Computed values

formula, space group, case, functional, V/N [Å3/atom], expt.
Zr₄TaB₂, P2₁/m, -, r²SCAN, 17, -
Cs2HgMnCl6, I4/mmm, -, HSE06, 30, -
Cu₂O(SeO₄), C2/m, -, r2SCAN+rVV10, 12, -
LaGa₃O₆, P2₁/c, -, r²SCAN, 12, -
Ba₂Cu₂Se₃, Pnma, -, r²SCAN, 25, -
Fe₂O(PO₄), P4₁22, -, r2SCAN+U, 11, "Fe2O(PO4) (I41/amd): volume = 11.08 Å³/atom (293 K, diffraction)"
ZrTiVMn₃, P6₃mc, -, r²SCAN, 15, -
Ni₂NbSn, Cmcm, spin polarization neglected, r²SCAN, 15, Ni2NbSn (Fm-3m): volume = 14.58 Å³/atom (diffraction)
Y₃CuO₅, P2₁/m, -, r²SCAN, 15, -
Cu₃WSe₅, P3, -, r2SCAN+rVV10, 20, -
Ta2WO7, P2/c, -, r2SCAN+rVV10, 11, -
Ta3Al3Bi4, C2/m, -, r2SCAN+rVV10, 24, -
Fe₄Ni₅Sn₉, Cmmm, -, r²SCAN, 18, -
Cs2Au4Sn, F-43m, -, r²SCAN, 35, -
Zn₃InBi₃, P3m1, -, r2SCAN+rVV10, 30, -
Sc₂HfSi, C2/m, -, r²SCAN, 21, -
In₂GeTe₄, P1̄, -, r2SCAN+rVV10, 33, -
Ni₂Sb₂Se₅, P2₁/m, -, r2SCAN+rVV10, 21, -
LiCuMg₃Se₄, P4̄2m, spin polarization neglected, r²SCAN, 23, -
HfTi₂CdC₂, P6₃/mmc, -, r²SCAN, 14, -
AuGaSiO₅, C2/m, -, r²SCAN, 12, -
Cs2SrCdI6, P-3m1, -, r2SCAN+rVV10, 45, -
LuFe₂CrO₆, P1, -, r2SCAN+U, 11, -
PdTiS₂, P2₁/m, -, r2SCAN+rVV10, 17, -
MgTe, Pnnm, -, r2SCAN+rVV10, 34, MgTe (P63mc): volume = 32.42 Å³/atom (diffraction)
CdGaBiSe, P6₃mc, -, r2SCAN+rVV10, 30, -
CoGeNS₂, Pmm2, -, r2SCAN+rVV10, 15, -
Ni₃Pd₄Ag, P4/mmm, -, r²SCAN, 14, -
NiCoScF₇, P2₁/c, -, r2SCAN+U, 13, -
KPd₆TiS₈, Pm3̄, -, r²SCAN, 18, -
Ba₂Al₂Se₅, Pbca, -, r²SCAN, 31, -
SrRu₂S₅, Pca2₁, -, r²SCAN, 18, -